Computed values

Formula	Symmetry	System	Theory	Result	measured
Si4C3Ge	Cm, #8	-1.5% uniaxial strain parallel to [100]	PBEsol	density of states within about 0.2 eV of the Fermi level 0.146 states/eV per atom; energy relative to the unstrained cell 2.603 meV/atom; uniaxial stress, positive in tension -4.346 GPa	-
SnWS3Se	P3m1	+1% biaxial strain in the (0001) plane	r2SCAN+D3(BJ)	volume 21.1 Å³ per atom	-
WRu	Fd-3m	-	PBE	density of states within about 0.4 eV of the Fermi level 0.820 states/eV per atom; energy relative to the R-3m order -11.30 meV/atom	-
rutile GeO2	-	-	PW91	energy of formation -1.63 eV per atom	formation enthalpy = -580.1 kJ/mol (298.15 K)
ordered Mg0.25Zn0.75O	Pm, #6	under an applied pressure of 6 GPa	HSE06@PBE	calculated smallest direct gap 3.132 eV	Mg0.25Zn0.75O (alloy, wurtzite, P63mc): band gap = 3.8 eV (film, 300 K, optical absorption)
Ti2NBr	Pmm2, #25	(001) in-plane biaxial strain of +0.75%	MACE-MPA-0 (machine-learned potential)	volume 14.6 Å³ per atom	-
AlLiK8P4	C2/m, #12	(010) in-plane biaxial strain of +1%	PBE	volume 36.8 Å³ per atom	-
SnMgP2	Ima2, #46	-	PBE	energy of formation 0.09 eV per atom	-